First-principles data

Within PET-OMAD-S (machine-learned potential), monoclinic Y$_2$InAlN$_4$ [P2/m, No. 10] is found to have a cell volume per atom of 12.3 Å^3/atom.
Within PBE+U, NaInV2O6 [C2/c] is found to have a net spin moment of 0.00 μB/atom.
Within DFT-PBEsol, monoclinic NaBiZrTiO$_6$ [Cm, No. 8] is found to have a computed energy band gap of 3.08 eV.
tetragonal MnRuGa$_2$ [P4/mmm, No. 123] was studied in BLYP, where its DOS near E$_F$ (about ±0.2 eV) equals 0.550 states/eV per atom, its ⟨v$_F$⟩ equals 3.915 10⁵ m/s, its spin polarisation in the vicinity of the Fermi level equals -36.28 % and its maximum atom-resolved spin moment equals 2.518 μB.
Within SCAN, orthorhombic Fe$_2$Pt$_3$Ni$_3$ [Pmm2, No. 25] (under biaxial strain of +2.4% in the (001) plane) is found to have a DOS near E$_F$ (about ±0.2 eV) of 0.501 states/eV per atom, a spin polarisation in the vicinity of the Fermi level of -44.11 % and a maximum atom-resolved spin moment of 3.398 μB.
Within DFT-PBE, cubic Si$_3$N$_4$ [I$\bar{4}$3d, No. 220] (lattice fixed to that of Ge$_3$N$_4$) (remark: without LO-TO splitting) is found to have a highest phonon wavenumber at q = 0 (without LO–TO splitting) of 715 cm^-1. Experimentally, unstrained Si3N4 (beta, P63/m) has a highest zone-centre phonon of 1045 cm⁻¹ (ceramic, 300 K, micro-Raman).
Within DFT-PBEsol, rhombohedral BeAu$_4$O$_6$ [R$\bar{3}$m, No. 166] (lattice fixed to that of BeCu$_4$O$_6$) (remark: doubtful) is found to have a DOS near E$_F$ (about ±0.4 eV) of 0.380 states/eV per atom.
Within MACE-MPA-0 (machine-learned potential), trigonal Sn$_2$Ge$_5$C [P3m1, No. 156] (remark: without LO-TO splitting) is found to have a highest phonon wavenumber at q = 0 (without LO–TO splitting) of 478 cm^-1.
Within rev-vdW-DF2, Mo2ReS8Sn [P3m1, no. 156] (remark: doubtful: it includes the strain energy of another functional's geometry) is found to have an E$_f$ of -0.60 eV atom⁻¹.
monoclinic CaMgCl$_4$ [C2/m, No. 12] (C2/m configuration, 50% heteroatomic pairs) was studied in PBE+D3(BJ), where its E$_f$ equals -2.26 eV atom⁻¹.
Within DFT-PBE, C40 TaGe$_2$ (uniaxial [0001] strain of +1%) is found to have a cell volume per atom of 16.6 Å^3/atom. When unstrained TaGe2 (P6222) is measured, the volume is 15.79 Å³/atom (diffraction).
Sr2TiHfO6 [I4/m] was studied in DFT-PBEsol (remark: doubtful: it includes the strain energy of another functional's geometry), where its E$_f$ equals -3.37 eV atom⁻¹.
L12 TiCo$_3$ was studied in SCAN (remark: doubtful), where its DOS near E$_F$ (about ±0.2 eV) equals 0.729 states/eV per atom, its ⟨v$_F$⟩ equals 2.941 10⁵ m/s, its spin polarisation in the vicinity of the Fermi level equals -93.50 % and its maximum atom-resolved spin moment equals 1.243 μB.
Within PET-OMAD-S (machine-learned potential), cubic WO$_3$ [Pm$\bar{3}$m, No. 221] (uniaxial [110] strain of -3%) is found to have a frequency of the lowest Γ-point optical mode (negative values denote imaginary frequencies) of -208.2 cm^-1.
pyrite-type ZnSe2 [Pa-3] (-2% uniaxial strain along [110]) was studied in DFT-PBEsol, where its ρ equals 6.146 g/cc, its average nearest-neighbor distance equals 2.450 Å, its shortest Zn–neighbor distance in the first coordination shell equals 2.591 Å, its longest Zn bond length in the first coordination shell equals 2.648 Å and its average lateral strain equals 0.612 %.
Within PET-OMat-S (machine-learned potential), tetragonal perovskite SrRuO$_3$ [I4/mcm, No. 140] (uniaxial [100] strain of +0.75%) is found to have an E(ε) − E(0) of 0.381 meV atom⁻¹ and an axial stress under uniaxial loading (tensile positive) of 1.238 GPa.